- InAl3P4 (P-43m): PBEsol on HSE06 bands + SOC electron mobility at 300 K (mean over directions) 247.5 cm²/(V s), hole mobility at 300 K (mean over directions) 83.15 cm²/(V s)
- monoclinic Li2CdSiSeTe3 (Cm, #8): SevenNet-l3i5 (machine-learned potential) formation energy -0.62 eV/atom
- Co6N (P-31m): PBEsol+SOC density of states within about 0.2 eV of the Fermi level 1.242 states/eV per atom, largest spin moment on one atom 1.481 μB, largest orbital moment on one atom, in size 0.060 μB
- cubic lithium tantalum ruthenium germanide LiTaRuGe (F-43m, #216): rMS-RPBEl mean electron effective mass 0.37 m_e
- orthorhombic intermetallic TiMo5RuAg (Pmm2, #25): PET-MAD-S 1.6 (machine-learned potential) volume 15.4 Å³/atom
- ZrW2S5Se (Cm), at 4.5 GPa: r²SCAN+rVV10 longest distance from Zr to its first shell of neighbours 2.636 Å, change in volume -8.272 %
- nitratine (NaNO3): PBEsol+D3(BJ) volume 12.0 Å³/atom; vs expt.: volume = 12.69 Å³/atom (diffraction)
- tetragonal gold aluminum sulfide AuAlS2 (I4/mcm, #140): HSE06 theoretical band gap 0.00 eV
- rhombohedral InGaSSe (R3m, #160): vdW-DF3-opt1 hole mass (harmonic mean over directions) 0.259 m_e
- rhombohedral scandium lead tin oxide Sc2PbSnO6 (R3, #146), +3% biaxial strain in the (0001) plane, other dimensions held: HSE06 (remark: without LO-TO splitting) highest zone-center phonon frequency 615 cm-1
- rhombohedral barium osmium bismuth oxide Ba2OsBiO6 (R-3, #148), at 3 GPa: HSE06 (remark: not the ground state; without LO-TO splitting) highest zone-center phonon frequency 775 cm-1
- monoclinic B2Al2PAs3 (Cm, #8): r2SCAN volume 17.7 Å³/atom